Calculated properties

crystal & symmetry & case & functional & result & expt. \\
\hline
CaCu5-type Co₅La & No. 191 & under biaxial strain of +1.6% in the (112̄0) plane, other dimensions fixed & GGA-PBEsol & net magnetic moment μ 1.14 μB per atom & unstrained Co5La (P6/mmm): saturation moment per atom = 1.41 μB (4.2 K, magnetization) \\
monoclinic ordered In₀.₁Ga₀.₁Al₀.₈As & No. 8 & (100) biaxial strain, ε = +1% & HSE06@PBE & calculated bandgap energy 1.79 eV & - \\